DFT results

[PET-OMat-S (machine-learned potential)] Sn3Ge2Pb in P3m1 (remark: without LO-TO splitting): highest phonon wavenumber at q = 0 (without LO–TO splitting) = 195 cm^-1
[PBEsol] monoclinic ordered Si2.5Ge0.5P4 in #6: formation enthalpy = 0.0 eV/atom
[LDA] tetragonal ordered In0.5Al0.5Sb in #115, at a pressure of 8 GPa: calculated bandgap = 0.7 eV
[HSE06] orthorhombic TiSi2O6 in #21, +1.5% shear deformation between [001] and [100]: calculated bandgap = 5.9 eV
[SevenNet-0 (machine-learned potential)] tetragonal RuVZrSi2 in #119: C44 = 52.38 GPa, Poisson's ratio from the Hill-averaged bulk and shear moduli = 0.424
[rSCAN] tetragonal MgKSb in #129: volume = 32 Å³/atom; vs expt.: volume 31.65 Å³/atom (diffraction)
[r²SCAN] trigonal InCu2ScO4 in #164, (0001) in-plane biaxial strain of +1%: calculated bandgap = 1.0 eV
[PBEsol] tetragonal AgLiSe in #129, (001) in-plane biaxial strain of +1%: strain perpendicular to the (001) plane = -0.768 %
[PET-OMat-S+D3(BJ) (machine-learned potential)] cubic SnZnN2 in #216: volume = 14 Å³/atom
[PBE] trirutile Ta2ZnO6, -0.8% uniaxial deformation along [110]: volume = 12 Å³/atom; vs expt.: unstrained Ta2ZnO6 (Pbcn): volume 11.32 Å³/atom (diffraction)
[PBE] monoclinic CoRu in #12, +0.75% uniaxial deformation along [010]: lattice parameter a = 9.363 Å, b-axis length = 2.667 Å, cell length c = 4.460 Å, crystal density = 10.79 g cm⁻³, ⟨dNN⟩ = 2.538 Å, shortest center-to-vertex distance in the Co coordination polyhedron = 2.519 Å
[PET-OMAD-S (machine-learned potential)] A15 GaMo3 in #223, (110) in-plane biaxial strain of -1.2%: volume = 15 Å³/atom; vs expt.: unstrained GaMo3 (Pm-3n): volume 15.06 Å³/atom (40 K, diffraction)
[HSE06@PBE] rhombohedral Al2LuLaO6 in #155, +2% uniaxial deformation along [0001]: calculated direct band gap = 7.194 eV
[optB88-vdW] hexagonal ReMoTe4 in #187: magnetization M = 0.1 Bohr magnetons per atom
[LDA] hexagonal ZnCuS2 in #187 (remark: doubtful: differences from other cells or methods may come from unequal k-meshes, smearings or other settings): highest spin moment of any atom = 0.002 μ_B
[PBEsol] cubic NiGe in #198: volume = 13 Å³/atom; vs expt.: NiGe (Pnma): volume 13.40 Å³/atom (diffraction)
[PBE] cubic TiCa6O8 in #225: hole effective mass (harmonic mean over directions) = 1.193 m₀
[PBEsol] GeSiN2O in Cm: energy relative to the P21 ordering = 0.715 meV atom⁻¹
[LDA] hexagonal AlGaSc2O6 in #187: lowest ω_opt(Γ) (< 0 if imaginary) = 128.2 cm^-1, one-third of the trace of the high-frequency dielectric tensor = 4.280, n∞ (orientational average) = 2.069, birefringence (ne − no) = -0.068
[PBEsol] orthorhombic Cr3B4 in #71: volume = 8 Å³/atom; vs expt.: volume 8.20 Å³/atom (diffraction)
[LDA] In2GaAlSe6 in P-6m2: volume = 24 Å³/atom
[LDA] cubic PbCsF3, +2% (001) biaxial strain, out-of-plane dimension fixed: energy relative to the unstrained structure = 5.915 meV atom⁻¹, half-trace of the in-plane stress tensor (compression negative) = 2.579 GPa
[LAK] cubic NbTaCs2O6 in #225: volume = 14 Å³/atom
[PET-OMat-S (machine-learned potential)] hexagonal Ni2PrSi3 in #191: incompressibility = 124 GPa